{"compound": "zinc blende InP", "system": "-0.75% biaxial strain in the (111) plane", "method": "PBEsol", "longitudinal speed of sound in a polycrystal [km/s]": 4.835, "transverse speed of sound in a polycrystal [km/s]": 2.579, "elastic Debye temperature [K]": 292.7, "observed": "unstrained InP (F-43m): longitudinal speed of sound 5.13 km/s; unstrained InP (zincblende, F-43m): transverse speed of sound 3.1 km/s (300 K), Debye temperature 321 K (300 K)"}
{"compound": "β-cristobalite SiO₂", "space_group": "I-42d, no. 122", "method": "LDA", "formation energy [eV/atom]": -3.14, "observed": "SiO2 (alpha quartz, P3121): formation enthalpy -910.94 kJ/mol, or -3.1471 eV/atom"}
{"compound": "rock salt CaTe", "space_group": "Fm-3m, no. 225", "method": "PBEsol on HSE06 bands + SOC", "electron mobility at 300 K (mean over directions) [cm²/(V s)]": 94.90, "hole mobility at 300 K (mean over directions) [cm²/(V s)]": 77.21}
{"compound": "rock-salt YSe", "space_group": "Fm-3m", "system": "+1% biaxial strain in the (001) plane", "method": "PBEsol", "volume [Å³/atom]": 23.4, "observed": "unstrained YSe (Fm-3m): volume 23.76 Å³/atom (diffraction)"}
{"compound": "Au₂S", "space_group": "Pn-3m, no. 224", "method": "PBEsol", "hole mass (harmonic mean over directions) [m_e]": 0.404}
{"compound": "SiGe", "space_group": "P-3m1, no. 164", "system": "+2.4% uniaxial strain along [0001]", "method": "PBEsol", "bulk modulus [GPa]": 74}
{"compound": "fluorite-type SrCl₂", "space_group": "Fm-3m, no. 225", "system": "-1% biaxial strain in the (110) plane", "method": "TASK", "calculated band gap [eV]": 7.72, "observed": "unstrained SrCl2 (Fm-3m): band gap 7.5 eV (Cl K and L2)"}
{"compound": "ZrSc₃N₄", "space_group": "Pm-3m, no. 221", "method": "PBE", "volume [Å³/atom]": 11.6}